Simulation summary

Zr2HfN3 (space group P-3m1)
functional: PBEsol
ρ: 9.559 g/cm³
average nearest-neighbor distance: 2.254 Å
unit-cell parameter a: 3.205 Å
lattice parameter c: 7.868 Å
average nearest-neighbor distance at the 6-coordinate Hf site: 2.243 Å

CaZn5 (space group P6/mmm)
functional: PBEsol
ρ: 6.076 g/cm³
average nearest-neighbor distance: 2.653 Å
unit-cell parameter a: 5.288 Å
lattice parameter c: 4.142 Å
average first-shell bond length around the Zn site: 2.596 Å
experiment: a = 5.39, c = 4.22 Å (D2d)

CuAl3 (space group Pm-3m)
functional: PBEsol
ρ: 4.064 g/cm³
average nearest-neighbor distance: 2.753 Å
unit-cell parameter a: 3.894 Å
average nearest-neighbor distance at the 12-coordinate Cu site: 2.753 Å

CaNi2As2 (space group I4/mmm)
functional: PBEsol
ρ: 6.356 g/cm³
average nearest-neighbor distance: 2.493 Å
unit-cell parameter a: 4.036 Å
lattice parameter c: 9.856 Å
average nearest-neighbor distance at the 16-coordinate Ca site: 3.159 Å
experiment: a = 4.053, c = 9.9 Å

CdBi2O6 (space group P-31m)
functional: PBEsol
ρ: 8.168 g/cm³
average nearest-neighbor distance: 2.149 Å
unit-cell parameter a: 5.558 Å
lattice parameter c: 4.759 Å
average nearest-neighbor distance at the 6-coordinate Bi site: 2.126 Å

B2 RuAl, (001) biaxial strain, ε = -2%
functional: PBEsol
ρ: 8.236 g/cm³
average nearest-neighbor distance: 2.560 Å
smallest first-neighbour distance of aluminum: 2.560 Å
first-shell Al bond distance (max.): 2.560 Å
(001) out-of-plane strain: 1.987 %
experiment: unstrained RuAl (CsCl type (B2), Pm-3m): density 7.87 g/cm³ (theoretical density)

Mo2N (space group P4_2/mnm)
functional: r2SCAN
ρ: 9.184 g/cm³
average nearest-neighbor distance: 2.018 Å
unit-cell parameter a: 5.056 Å
lattice parameter c: 2.912 Å
average nearest-neighbor distance at the 3-coordinate Mo site: 2.094 Å
experiment: Mo2N (phase not stated): density 9.46 g/cm³

Mg2SiO4 (space group Fd-3m), +2.4% uniaxial strain along [001]
functional: PBEsol
ρ: 3.504 g/cm³
average nearest-neighbor distance: 1.785 Å
smallest first-neighbour distance of silicon: 1.677 Å
first-shell Si bond distance (max.): 1.677 Å
mean ε_trans: -0.578 %
experiment: unstrained Mg2SiO4 (spinel, Fd-3m): density 3549 kg/m³

rock-salt NaCl (space group Fm-3m), -0.75% biaxial strain in the (001) plane
functional: PBEsol
ρ: 2.251 g/cm³
average nearest-neighbor distance: 2.773 Å
smallest first-neighbour distance of chlorine: 2.773 Å
first-shell Cl bond distance (max.): 2.803 Å
(001) out-of-plane strain: 0.310 %
experiment: unstrained NaCl (rocksalt, Fm-3m): density 2.163 g/cm³ (single crystal)

ordered Hf0.5Zr0.5VN2 (space group Cmmm)
functional: PBEsol
remark: not the ground state
ρ: 8.633 g/cm³
average nearest-neighbor distance: 2.167 Å
unit-cell parameter a: 6.156 Å
cell length b: 8.701 Å
lattice parameter c: 3.071 Å
average nearest-neighbor distance at the 6-coordinate V site: 2.175 Å

Al, +2% [001] uniaxial strain
functional: PBEsol
ρ: 2.748 g/cm³
average nearest-neighbor distance: 2.822 Å
smallest first-neighbour distance of aluminum: 2.822 Å
first-shell Al bond distance (max.): 2.859 Å
mean ε_trans: -0.564 %
experiment: unstrained Al (fcc, Fm-3m): density 2.7 g/cm³

CsO3Cl (space group R3m)
functional: r2SCAN
ρ: 3.698 g/cm³
average nearest-neighbor distance: 1.838 Å
unit-cell parameter a: 6.417 Å
lattice parameter c: 8.174 Å
average nearest-neighbor distance at the 9-coordinate Cs site: 3.260 Å
experiment: density 3.57 g/cm³ (hexagonal, 298 K), a = 6.424, c = 8.254 Å (298 K, X-ray diffraction)

BeZnS2 (space group P-4m2)
functional: r2SCAN
ρ: 3.404 g/cm³
average nearest-neighbor distance: 2.184 Å
unit-cell parameter a: 3.610 Å
lattice parameter c: 5.185 Å
average nearest-neighbor distance at the 4-coordinate Be site: 2.143 Å

base-centered orthorhombic (BCO) TiNi
functional: PBEsol
ρ: 6.661 g/cm³
average nearest-neighbor distance: 2.511 Å
unit-cell parameter a: 2.880 Å
cell length b: 9.294 Å
lattice parameter c: 3.970 Å
average nearest-neighbor distance at the 7-coordinate Ti site: 2.528 Å
experiment: TiNi (phase not stated): density 6.45 g/cm³ (near-equiatomic alloy)

Cd2ZnSeTe2 (space group I-4m2)
functional: PBEsol
ρ: 5.742 g/cm³
average nearest-neighbor distance: 2.647 Å
unit-cell parameter a: 4.393 Å
lattice parameter c: 18.71 Å
average nearest-neighbor distance at the 4-coordinate Zn site: 2.641 Å

HfNbC2 (space group P4/mmm)
functional: PBEsol
ρ: 10.61 g/cm³
average nearest-neighbor distance: 2.256 Å
mean Hf–neighbor distance (6 nearest neighbors): 2.261 Å
mean Nb–neighbor distance (6 nearest neighbors): 2.261 Å